First-principles data

With PBEsol, we obtain for a neutral vacancy on the nickel sublattice in PtNi2B in Cmcm, #63 (24-atom cell) a D(E) averaged from about 0.4 eV below to about 0.4 eV above E_F of 0.707 states/eV per atom.
With PBEsol, we obtain for substitutional germanium in BC8 Si (1 in 64) a calculated E_gap (HOMO-LUMO) of 0.000 eV.
Calculations on a substitutional lutetium impurity at the barium site in K2NiF4-type Ba2ZrO4 (1 in 10) with r2SCAN yield an a of 4.195 Å, a c of 13.26 Å, an average distance from the impurity site to the 9 nearest atoms of 2.735 Å and a relative change in volume per atom of -1.597 %.
With r²SCAN+D3(BJ), we obtain for Sn5S8Se2 in P-3m1 a calculated widest band gap in the vicinity of the Fermi level of 1.112 eV and a calculated E_gap (HOMO-LUMO) of 1.112 eV. Experiment gives SnS1.6Se0.4 (alloy, P-3m1) an optical gap of 1.9 eV (300 K, piezoreflectance).
With PBEsol, we obtain for Pb7S6Te in R-3m, #166 a heat of formation of -0.53 eV per atom.
Calculations on Ta2Nb2W5 in Immm with PET-OMat-S (machine-learned potential) yield a bulk modulus of 237 GPa.
Calculations on Ni3GeSi2 (100) in P2_1/m, #11 (11.4 Å film) with HSE06 (remark: doubtful: it includes the strain energy of another functional's geometry) yield a surface energy σ of 1.65 J/m^2.
With PBEsol, we obtain for LaYInGa (110) in F-43m, #216 (10.5 Å film) a surface energy σ of 0.99 J/m^2.
With PBEsol, we obtain for ordered Hf1.5Zr1.5GaO in Cm, #8 a mean atomic volume of 16.2 Å³ per atom.
With PBEsol, we obtain for Sc3Au2Cu (110) in P4/mmm, #123 (4.7 Å film) a vacuum work function of 3.67 eV.
Calculations on BaSbO2Cl (100) in Cmcm, #63 (8.7 Å film) with sX-LDA yield a calculated band gap of 2.27 eV.
Calculations on ScV2 in I4/mmm, #139 with PBEsol yield a mean atomic volume of 16.2 Å³ per atom.